formula & symmetry & case & functional & remark & result & experiment \\
\hline
Mn2Fe2Co3 & Cm & - & r2SCAN & - & calculated band gap E_g 0.00 eV & - \\
anti-CdI2-type Ti2O & - & - & LDA & - & atomic volume 11.6 Å³ per atom & - \\
HfPt2Se4Te2 & Cm & -2% biaxial strain in the (001) plane & rev-vdW-DF2 & - & calculated band gap E_g 0.00 eV & - \\
ordered ZnSe0.375Te0.625 & No. 156 & - & SevenNet-0 (machine-learned potential) & - & atomic volume 27.3 Å³ per atom & - \\
C7H6Cl4N2O2 & Cc & at 2 GPa & rVV10 & - & atomic volume 11.7 Å³ per atom & C7H6Cl4N2O2 (Cc) at ambient pressure: volume 13.28 Å³/atom (295 K, diffraction) \\
fergusonite YNbO4 & - & - & LDA & - & hole effective mass (harmonic mean over directions) 1.711 m₀ & - \\
Nb1 Se6 Sn2 & No. 12 & under 1.5 GPa & optB88-vdW & - & calculated band gap E_g 0.00 eV & - \\
La1 Lu1 Rb2 Te4 & No. 10 & - & vdW-DF-cx & - & hole effective mass (harmonic mean over directions) 0.371 m₀ & - \\
C6H11NS5 & P1 & - & rVV10 & - & softest optical mode frequency at q = 0 (negative if unstable) 38.90 1/cm & - \\
famatinite-type Cu3AsSe4 & - & under biaxial strain of +0.5% in the (110) plane & r2SCAN & - & atomic volume 21.5 Å³ per atom & - \\
Mn1 Pd2 Pt1 & No. 123 & - & r2SCAN & - & K_0 181 GPa & - \\
Li2AlGaSSe3 & P1 & - & HSE06 & - & electron band mass 0.30 m₀ & - \\
La4 Pt1 Se3 & No. 65 & +0.5% uniaxial deformation along [010] & r2SCAN & - & atomic volume 28.7 Å³ per atom & - \\
Fe3 Ir2 Ni6 Pd1 & No. 25 & under biaxial strain of +1.2% in the (001) plane & PBEsol & - & N(E) within ~0.4 eV of E_F 1.043 states/eV per atom; spin polarisation near the Fermi level -28.21 %; largest on-site spin moment 2.978 μB; ΔE vs. the undeformed cell 3.035 meV atom⁻¹; average in-plane normal stress (+ tensile, − compressive) 3.398 GPa & - \\
Ag1 In1 Sn1 & No. 216 & - & HSE06 & - & ΔE_f 0.02 eV atom⁻¹ & - \\
Bi1 Cd3 Cl3 & No. 6 & - & r2SCAN+D4 & doubtful: the cells may differ in a second way, such as a distortion that only some of them made, so their differences needn't come from the stated change & atomic volume 31.6 Å³ per atom & - \\
V3 Zn2 & No. 139 & +0.5% uniaxial deformation along [110] & N12 & - & atomic volume 13.2 Å³ per atom & - \\
anatase-type SnO2 & - & - & rSCAN & - & atomic volume 13.5 Å³ per atom & SnO2 (P42/mnm): volume 11.91 Å³/atom (diffraction) \\
Ag5 Cl4 F1 & No. 139 & - & GFN1-xTB (tight binding) & - & electron band mass 1.02 m₀ & - \\
Co1 Pd2 & No. 71 & ε_biax = +2.25% in the (001) plane, all other strains zero & PBEsol+DMFT & - & maximum PM-phase persistent d-shell moment 1.902 μB; instantaneous d-shell moment (maximum over sites) 2.000 μB & - \\
Ge1 Mn1 Zn1 & No. 129 & - & PBEsol & not the ground state & softest optical mode frequency at q = 0 (negative if unstable) 100.7 1/cm & - \\
α-tetrathiafulvalene (C6H4S4) & - & under biaxial strain of +0.5% in the (001) plane & r2SCAN+D3(BJ) & - & atomic volume 13.6 Å³ per atom & unstrained C6H4S4 (P21/c): volume 13.85 Å³/atom (98 K, diffraction) \\
Ge2 U1 & No. 65 & - & PBEsol+SOC & - & total magnetic moment per atom 0.46 Bohr magnetons per atom & saturation moment per atom 0.493 μB (orthorhombic, ordered moment) \\
Al3 As2 B1 P2 & No. 6 & - & PBEsol & - & electron band mass 0.36 m₀ & - \\
O2 Pb1 Sr1 & No. 164 & - & r2SCAN & - & electron band mass 0.53 m₀ & - \\
Ba2In2O5 & Ima2 & -0.5% biaxial strain in the (001) plane & PET-OMat-S (machine-learned potential) & - & atomic volume 17.6 Å³ per atom & unstrained Ba2In2O5 (Ima2): volume 16.97 Å³/atom (diffraction) \\
Co2 Ni1 Pt2 & No. 44 & - & PBEsol & - & mass density 15.08 g cm⁻³; average nearest-neighbor distance ⟨d_NN⟩ 2.456 Å; a-axis length 2.634 Å; lattice parameter b 3.561 Å; c-axis lattice parameter 13.31 Å; average distance from the Ni site to its 12 nearest neighbors 2.583 Å & - \\
NaLu2NbO6 & P21/c & - & MACE-MPA-0 (machine-learned potential) & - & atomic volume 13.0 Å³ per atom & - \\
CrWN2 & Pmm2 & - & MACE-MPA-0 (machine-learned potential) & - & atomic volume 9.1 Å³ per atom & - \\
CaLiGa3 & I-4m2 & -4.5% uniaxial strain along [100] & r2SCAN & - & c-axis lattice parameter 11.19 Å; mass density 4.487 g cm⁻³; average nearest-neighbor distance ⟨d_NN⟩ 2.653 Å; distance from gallium to the closest atom in its first coordination shell 2.496 Å; longest Ga–neighbour distance in the first coordination sphere 2.601 Å; mean lateral strain ε_lat 1.251 % & - \\
Li3VO4 & I4/mmm & on the lattice of Li3NbO4 & HSE06 & - & calculated direct band gap 1.583 eV & unstrained Li3VO4 (Pmn21): optical gap 3.87 eV (single crystal, UV-visible transmission edge) \\
BeHg4Te5 & I-4 & - & optPBE-vdW & - & calculated band gap E_g 0.00 eV & - \\